{"formula": "Al2Cs2SO3", "sg": "R-3m, no. 166", "xc": "DFT (PBE)", "unit-cell parameter a [Å]": 5.839, "lattice parameter c [Å]": 17.03, "mass per unit volume [g/cm^3]": 3.961, "average nearest-neighbour interatomic distance [Å]": 2.255, "minimum first-shell coordination distance d_min of S [Å]": 2.369, "longest S bond length in the first coordination shell [Å]": 2.369}
{"formula": "Pb2OFCl", "sg": "Cmme", "case": "+2.4% biaxial strain in the (001) plane", "xc": "DFT (PBE)", "unit-cell parameter a [Å]": 5.975, "lattice constant b [Å]": 13.15, "lattice parameter c [Å]": 5.820, "mass per unit volume [g/cm^3]": 7.043, "average nearest-neighbour interatomic distance [Å]": 2.555, "minimum first-shell coordination distance d_min of O [Å]": 2.352, "measured": "Pb2OFCl (Cmme): a = 5.727, b = 12.541, c = 5.752 Å (diffraction, on the paper's own axes)"}